Calculated properties

We ran PBEsol on ScTaO4 (I-4m2) (-1.5% uniaxial strain along [100]) and found that its volume per atom is 13.1 Å³ per atom.
We ran r²SCAN on Sn3Au (Pm-3m, #221) and found that its volume per atom is 24.4 Å³ per atom.
We ran RPBE on RuHfSr2O6 (I4/m, #87) (-2% equibiaxial strain in (100)) and found that its volume per atom is 13.2 Å³ per atom.
We ran LDA on InYSc2O6 (R3, #146) and found that its volume per atom is 12.1 Å³ per atom.
When Ti4HfCN4 (Imm2, #44) is calculated with PET-MAD-S 1.6 (machine-learned potential), the volume per atom is 10.2 Å³ per atom.
When NiPt3Si4 (Pm, #6) is calculated with SevenNet-0 (machine-learned potential), the volume per atom is 14.6 Å³ per atom.
We ran LDA on Sr4Bi2O (I4/mmm) and found that its volume per atom is 29.6 Å³ per atom.
We ran rigid-ion Morse (force field) on monoclinic ZrO2 and found that its volume per atom is 11.8 Å³ per atom. When it is measured, the volume is 11.72 Å³/atom (diffraction).